Calculated properties

WMoC (tungsten molybdenum carbide) (space group P-3m1), (10-10)-oriented surface, 10.5 Å thick film; r²SCAN+SOC; density of states within about 0.2 eV of the Fermi level: 0.595 states/eV per atom
stannite-type CZTSe, Co incorporated on the Cu sublattice, sublattice concentration 1/8; HSE06 hybrid DFT (remark: doubtful: the moment doesn't fit the electron count, so bands are partly filled on this k-mesh); theoretical widest gap near the Fermi level: 0.508 eV; theoretical gap between filled and empty levels: 0.000 eV; net spin moment of the cell: 2.75 μB; largest spin moment on one atom: 2.521 μB; vs measured: undoped Cu2ZnSnSe4 (kesterite, I-4): band gap = 1.0 eV (approximate value)
Ni-Ga compound Ni5Ga6 (space group Immm); r2SCAN meta-GGA; theoretical band gap: 0.0 eV
Ta-W compound TaW5 (space group C2/m), (1 0 0)-oriented surface, 4.8 Å thick film; BEEF-vdW (remark: doubtful: it includes the strain energy of another functional's geometry); surface energy: 4.4 J/m2
Pt-Sn compound Pt3Sn2 (space group Cmcm), In incorporated on the Sn sublattice (7-fold site), sublattice concentration 1/12; r²SCAN+SOC (remark: doubtful: it includes the strain energy of another functional's geometry); substitution energy: 0.1 eV
Ta4GaP (space group P4/mcc), Zn substituting for Ga, 1 in 4; DFT (PBEsol); density of states within about 0.4 eV of the Fermi level: 0.548 states/eV per atom
Hf4S7Se, neutral S-site vacancy (site 4 of 7) in a sheet, 36-atom supercell, referenced to the pure elements; r2SCAN meta-GGA (remark: doubtful: it includes the strain energy of another functional's geometry); defect formation energy: 4.1 eV
LaNbO4 (space group P2/c), neutral Cu interstitial, 24-atom cell; HSE06 hybrid DFT (remark: doubtful: a missing or small moment may come from starting with too little spin, or none); theoretical widest gap near the Fermi level: 3.011 eV; theoretical gap between filled and empty levels: 0.000 eV; net spin moment of the cell: 0.000 μB; largest spin moment on one atom: 0.000 μB; vs measured: undoped LaNbO4 (monoclinic fergusonite, C2/c): band gap = 4.35 eV (powder, UV-vis diffuse reflectance)